Calculated properties

monoclinic Ca5Si2N6 in C2/m
functional: DFT-HSE06
calculated energy band gap: 3.45 eV

K3TlCl4 in Pm-3m
functional: optB86b-vdW
calculated energy band gap: 3.24 eV

Tl2Cu2TiTe4 in C222
functional: DFT-HSE06
calculated energy band gap: 1.16 eV

tetragonal RbLiO in P4/nmm
functional: DFT-HSE06
calculated energy band gap: 3.08 eV

trigonal Bi4CdSe7 in P-3m1
functional: vdW-DF3-opt2
calculated energy band gap: 0.18 eV

orthorhombic BeIBr in Pmm2
functional: rev-vdW-DF2
calculated energy band gap: 2.45 eV

monoclinic NaSn2SbS4 in Cm
functional: DFT-HSE06
calculated energy band gap: 0.50 eV

trigonal Al3B4N in P3m1
functional: DFT-r2SCAN
calculated energy band gap: 0.00 eV

monoclinic Na3Pb2Cl7 in C2/m
functional: r2SCAN+rVV10
calculated energy band gap: 4.38 eV

monoclinic Y2(CO3)3 in C2
functional: DFT-r2SCAN
calculated energy band gap: 4.72 eV

tetragonal LaCo4B4 in P42/n
functional: DFT-r2SCAN
calculated energy band gap: 0.00 eV

cubic NaTl2BiCl6 in Fm-3m
functional: DFT-HSE06
calculated energy band gap: 4.39 eV

NaLi2AuS2 in Ibam
functional: DFT-HSE06
calculated energy band gap: 3.37 eV

rhombohedral CsTaCl6 in R-3
functional: G0W0 with spin-orbit coupling
calculated energy band gap: 5.13 eV

marcasite-type RuP2 in Pnnm
functional: DFT-HSE06
calculated energy band gap: 1.06 eV
experiment: optical gap 1.0 eV (298 K, approximate, sintered sample, diffuse reflectance)

trigonal Cs2LaAcO4 in P-3m1
functional: DD-r2SCANH with spin-orbit coupling
calculated energy band gap: 4.99 eV

LiYC in P4/nmm
functional: DFT-HSE06
calculated energy band gap: 0.00 eV

rock-salt RbF in Fm-3m
functional: an optimally tuned hybrid with spin-orbit coupling
calculated energy band gap: 10.74 eV
experiment: band gap 10.0 eV (approximate value)

hexagonal KZnP in P63/mmc
functional: DFT-HSE06
calculated energy band gap: 1.76 eV

orthorhombic KNaTe in Pnma
functional: DFT-HSE06
calculated energy band gap: 2.82 eV

α-SnO in P4/nmm
functional: DFT-HSE06
calculated energy band gap: 0.44 eV
experiment: band gap 0.7 eV

trigonal Ba4MoO4(PO4)2 in P-3m1
functional: DFT-HSE06
calculated energy band gap: 5.45 eV

CdAs2 in I4122
functional: DFT-HSE06
calculated energy band gap: 0.92 eV
experiment: band gap 1.0 eV (298 K)

Zn2SbBF4 in P212121
functional: r2SCAN+rVV10
calculated energy band gap: 2.88 eV

tetragonal ScZrCuZn in P4mm
functional: DFT-r2SCAN
calculated energy band gap: 0.00 eV

orthorhombic CoNiAs2 in Pnnm
functional: DFT-r2SCAN
calculated energy band gap: 0.00 eV

monoclinic ordered CuAs1.5P0.5 in Pc
functional: DFT-HSE06
calculated energy band gap: 1.20 eV

tetragonal Li3TaS4 in I-42m
functional: DFT-HSE06
calculated energy band gap: 3.81 eV

defect chalcopyrite HgIn2Te4
functional: r2SCAN+rVV10
calculated energy band gap: 0.96 eV
experiment: band gap 0.86 eV (defect chalcopyrite, 298 K, structure assignment uncertain)

monoclinic Ge(NH3)F2 in Cm
functional: HSE06+D3
calculated energy band gap: 4.72 eV

tetragonal LiVN2 in I-42d
functional: DFT-HSE06
calculated energy band gap: 2.32 eV

orthorhombic Na3PS4 in Pmn21
functional: DD-RSH-CAM
calculated energy band gap: 5.57 eV
experiment: Na3PS4 (P-421c): band gap 4.05 eV (powder, UV-vis diffuse reflectance)